DFT results

Compound & Space group & Method & Mean atomic volume [Å^3/atom] & measured \\
\hline
ZnMo$_{3}$Ti$_{4}$ & P4mm & r2SCAN & 15.9 & - \\
Cs$_{4}$GeBr$_{3}$Cl$_{3}$ & R3c & r2SCAN+rVV10 & 39.0 & - \\
Pt$_{4}$Mn$_{2}$P & I4/mmm & r2SCAN & 15.0 & - \\
Pb$_{2}$Hg$_{2}$TmNa$_{3}$ & P4/mmm & r2SCAN & 26.2 & - \\
ordered Ba$_{0.5}$Sr$_{1.5}$Pt & R3m & PBEsol & 38.1 & - \\
HfTi4N5 & R-3m & r2SCAN & 9.9 & - \\
YSbBr$_{3}$Cl$_{3}$ & R3 & HSE06+D3 & 30.9 & - \\
NbTc2Si & Fm-3m & PBE & 14.7 & - \\
NaScCr2O8 & I-4m2 & r2SCAN & 12.1 & - \\
AgTi$_{2}$H$_{2}$ & I4/mmm & PBE & 10.8 & - \\
BiCuCa & P6$_{3}$mc & PBE & 24.4 & - \\
Y$_{3}$Ge$_{2}$S$_{3}$ & I4/mmm & r2SCAN+rVV10 & 21.5 & - \\
RhPd2H2 & I4/mmm & r2SCAN & 9.8 & - \\
Hf$_{3}$B$_{2}$N$_{2}$ & R3m & r2SCAN & 11.0 & - \\
Sc$_{2}$H$_{2}$S & P-3m1 & r2SCAN & 12.5 & - \\
In$_{2}$GeP$_{2}$ & R3m & r2SCAN & 25.1 & - \\
Tc2RhSi2 & I4/mmm & PBEsol & 12.9 & - \\
KAlC$_{2}$N$_{4}$ & I4/mcm & r2SCAN & 15.2 & - \\
YHf2NbO8 & P2/c & r2SCAN & 11.7 & - \\
Ag$_{2}$KP & Fddd & r2SCAN+rVV10 & 29.5 & - \\
CaPbTi2O6 & Pmc21 & r2SCAN & 11.9 & - \\
johachidolite (AlCaB$_{3}$O$_{7}$) & - & r2SCAN & 8.5 & volume 8.51 Å³/atom (diffraction) \\
Ta$_{3}$Sn$_{2}$CsO$_{10}$ & Amm2 & PBE & 15.7 & - \\
CdCs$_{6}$C$_{48}$ & Cmmm & PBEsol & 13.8 & - \\
CaGa2SiO6 & P-1 & r2SCAN & 11.2 & - \\
RuNi$_{2}$LaB$_{2}$ & Cmmm & r2SCAN & 12.2 & - \\
potassium difluoroiodate (KIO$_{2}$F$_{2}$) & Pca2$_{1}$ & r2SCAN+rVV10 & 16.9 & volume 17.53 Å³/atom (diffraction) \\
C2ON2 & Cmcm & r2SCAN+rVV10 & 11.3 & - \\
TaKB$_{2}$O$_{6}$ & Pmn2$_{1}$ & r2SCAN & 13.5 & - \\
silver bismuth tetraiodide (AgBiI$_{4}$) & Imma & r2SCAN+rVV10 & 38.0 & - \\
Cu$_{3}$Ba$_{2}$NaAs$_{3}$ & P-62m & r2SCAN & 23.9 & - \\
YLa$_{3}$C$_{6}$ & R3c & r2SCAN & 16.4 & - \\